monoclinic ordered YSc0.5Al0.5N2 (Cm) / DFT (r2SCAN) / volume 12.6 Å^3/atom
orthorhombic Gd2Cu3P4 (Ibam) / PBE+U / highest spin moment of any atom 6.910 μ_B
As2Te3 (diarsenic tritelluride), two-dimensional crystal, +0.75% uniaxial strain along a shortest lattice vector / DFT-PBEsol / calculated Eg 0.59 eV
cubic perovskite calcium metastannate (Pm-3m) / PBEsol0 / calculated min. direct gap 4.688 eV
trigonal Co2Ni2Cu4Al7 (P3m1) / DFT (LDA) / calculated Eg 0.00 eV
monoclinic Sc3BN4 (Pm), at 3 GPa / RPBE / conduction-band effective mass 0.87 m_0
trigonal NbMoN2 (P-3m1), +3% biaxial strain in the (11-20) plane / DFT-PBEsol / strain along the (11-20) plane normal -2.183 %
rock-salt NbC (Fm-3m) / WC / volume 11.1 Å^3/atom; vs measured: volume = 11.16 Å³/atom (diffraction)
MoS2 (moly disulfide), two-dimensional crystal / DFT-PBE (remark: without LO-TO splitting) / maximum zone-center phonon frequency (no LO-TO splitting) 459 cm^-1
trigonal CdAs2O6 (cadmium metaarsenate) (P-31m) / HSE06@PBE / calculated Eg 3.62 eV
Pt6GeSi2 (P-62m), -1% uniaxial strain along [11-20] / DFT-PBEsol / a 6.626 Å / c-axis length 3.509 Å / density 16.29 g/cm3 / avg. NN distance rNN 2.434 Å / d_min(Pt–first shell) 2.360 Å / largest Pt–ligand distance in the first coordination shell 2.881 Å
YHf2Zr (Pmm2), +2.4% uniaxial strain along [001] / DFT (r2SCAN) / density of states N(E) averaged over approximately EF ± 0.2 eV 0.806 states/eV per atom / mean Fermi velocity ⟨vF⟩ 2.970 10⁵ m/s / E(ε) − E(0) 5.012 meV atom⁻¹ / uniaxial stress (+ tensile, − compressive) 2.592 GPa
tetragonal LaScGa2O6 (P4/mmm), on the lattice of LaYGa2O6 / DFT-PBEsol / calculated Eg 1.79 eV
vacancy-ordered double perovskite caesium hexachloroplumbate(IV) / WC / calculated min. direct gap 1.444 eV
orthorhombic WTi3Si4 (Pmm2), -1.5% uniaxial strain along [001], other dimensions held / PET-MAD-S 1.6 (machine-learned potential) / E(ε) − E(0) 1.986 meV atom⁻¹ / uniaxial stress (+ tensile, − compressive) -2.725 GPa
Hg2SSe (P3m1), +1.2% biaxial strain in the (0001) plane / DFT (LDA) / E(ε) − E(0) 1.849 meV atom⁻¹ / average in-plane stress (tensile positive) 0.933 GPa